{"compound": "Cd2PCl", "space_group": "P3m1, no. 156", "method": "PET-OMat-S (machine-learned potential)", "remark": "without LO-TO splitting", "maximum zone-center phonon frequency (no LO-TO splitting) [1/cm]": 291}
{"compound": "L10 PdZn", "space_group": "P4/mmm", "method": "GGA-PBEsol", "cell volume per atom [Å3/atom]": 14, "experiment": "volume 14.06 Å³/atom (diffraction)"}